HSE gives triclinic Gd₂O₇Si₂ (#2) a computed smallest direct gap of 6.50 eV and a computed band gap including spin-orbit coupling of 6.25 eV.
HSE gives tetragonal AlCu₂InS₄ (#82) a computed smallest direct gap of 2.08 eV.
HSEsol gives Pb3TiO5 (P21) a computed smallest direct gap of 3.72 eV, a mass density of 7.89 g/cm^3 and an energy relative to competing phases of 41 meV/atom.
HSE predicts that cubic Ho₃O₆Sc (#206) (remark: 4f levels left out) has a computed smallest direct gap of 5.38 eV and a computed band gap including spin-orbit coupling of 5.35 eV.
In the lab, FeBO3 (R-3c) shows a density of 4.28 g/cm³ (trigonal, 298 K, X-ray density). HSE gives calcite-type FeBO3 (R-3c) a computed smallest direct gap of 3.67 eV, a mass density of 4.25 g/cm^3 and an energy relative to competing phases of 2 meV/atom.
Experiment gives As2BaZn2 (tetragonal ThCr2Si2-type (beta), I4/mmm) a band gap of 0.23 eV (ceramic, four-probe dc conductivity). HSE predicts that orthorhombic As₂BaZn₂ has a computed smallest direct gap of 0.72 eV and a computed band gap including spin-orbit coupling of 0.65 eV.
r2SCAN+rVV10 predicts that monoclinic InNaO₆Si₂ (#15) has a computed smallest direct gap of 4.65 eV.
r2SCANh predicts that tetragonal Nd₂O₅Pd₂ (#84) (remark: 4f levels left out) has a computed smallest direct gap of 2.57 eV.
HSE predicts that monoclinic AgAlCd₂S₄ (#8) has a computed smallest direct gap of 1.84 eV, a mass density of 4.31 g/cm^3 and an energy relative to competing phases of 64 meV/atom.
HSE predicts that monoclinic Cu₂Ga₂Se₃Te (#5) has a computed smallest direct gap of 1.30 eV.
Experiment gives AlGa3N4 (alloy, P63mc) a band gap of 3.95 eV (film, 106 nm, 300 K, spectroscopic ellipsometry). HSE gives orthorhombic AlGa₃N₄ (#31) a computed smallest direct gap of 3.82 eV, a mass density of 5.45 g/cm^3 and an energy relative to competing phases of 2 meV/atom.
HSE predicts that Li2MgSnS4 (I-4) has a computed smallest direct gap of 3.62 eV.